Calculated properties

Experiment gives CuGaO2 (Pna21) a band gap of 1.47 eV (powder, diffuse reflectance absorption edge). Calculations on CuGaO₂ [C2, No. 5] with DFT (r2SCAN) (remark: doubtful: so small a gap may close between the k-points) yield a calculated band gap of 0.03 eV.
Calculations on MgCu2SiSe4 [Pmn21] (+0.5% uniaxial strain along [010]) with BEEF-vdW yield a calculated band gap of 1.03 eV.
Calculations on LuInS₃ [Cmc2₁, No. 36] (in the ScInS₃ lattice) with DFT (LDA) yield a calculated band gap of 1.67 eV.
With DFT (r2SCAN), we obtain for CaMnSb₂ [P4/nmm, No. 129] (biaxially strained by -1.5% in the (001) plane) a calculated band gap of 0.00 eV.
Calculations on Hf₃S₄SeTe [P3m1, No. 156] with HSE06+D3(BJ) yield a calculated band gap of 0.00 eV.
Calculations on SrPdF₆ [R3̄, No. 148] with hybrid DFT (HSE06) yield a calculated band gap of 4.63 eV.
Calculations on Zr6CuSn [Pm-3] with AM05 yield a calculated band gap of 0.00 eV.
With M06-HF, we obtain for C₁₀H₆Te₂ [P1̄, No. 2] (biaxially strained by -1.2% in the (001) plane) a calculated band gap of 7.90 eV.
With GW (G0W0 from PBEsol), we obtain for Sc₂VAsO₈ [Amm2, No. 38] (biaxially strained by +1.5% in the (001) plane) a calculated band gap of 5.63 eV.
Calculations on TbMnSb₂ [P4/nmm, No. 129] with hybrid DFT (HSE06) yield a calculated band gap of 0.00 eV.
Calculations on TiSnS₂Se₂ [Cm, No. 8] (uniaxially strained by -2.4% along [010], zero transverse strain) with HSE06+D3(BJ) yield a calculated band gap of 0.00 eV.
Calculations on pyrochlore-type La₂Zr₂O₇ with DFT (LDA) yield a calculated band gap of 3.97 eV.
With hybrid DFT (HSE06), we obtain for Au₃AgIn₃Sb₂ [C222, No. 21] a calculated band gap of 0.00 eV.
With hybrid DFT (HSE06), we obtain for Ba₂AlTaO₆ [Fm3̄m, No. 225] a calculated band gap of 5.19 eV.
Measurements on Mn2V2O7 (beta, monoclinic thortveitite-like, C2/m) find a band gap of 1.75 eV (powder, UV-vis diffuse reflectance). Calculations on Mn₂V₂O₇ [C2/c, No. 15] with DFT (PBEsol) yield a calculated band gap of 0.30 eV.
With HSEsol, we obtain for C8H8ClNO6 [P-1] a calculated band gap of 3.68 eV.
With mBEEF, we obtain for Cd2Hg2Te3S [P1] (-3% uniaxial strain along [001], other dimensions held) a calculated band gap of 0.32 eV.
Calculations on Al₂Au₂Sn [P3m1, No. 156] with DFT (PBEsol) yield a calculated band gap of 0.00 eV.
Calculations on SrVF₆ [R3̄m, No. 166] with ωB97X yield a calculated band gap of 8.95 eV.
With HSEsol, we obtain for FeSe [P6₃/mmc, No. 194] a calculated band gap of 0.00 eV.
Calculations on USnS [P4/nmm, No. 129] with DFT (PBEsol) yield a calculated band gap of 0.00 eV.
Calculations on IrCo5Ni [Cmcm] with hybrid DFT (HSE06) yield a calculated band gap of 0.00 eV.
Calculations on Ti7Ni6 [R-3m] (+1.5% biaxial strain in the (0001) plane) with hybrid DFT (HSE06) yield a calculated band gap of 0.00 eV.
With DD-RSH-CAM, we obtain for C₃₁H₂₇NO [P1, No. 1] (biaxially strained by +1.2% in the (100) plane) a calculated band gap of 4.30 eV.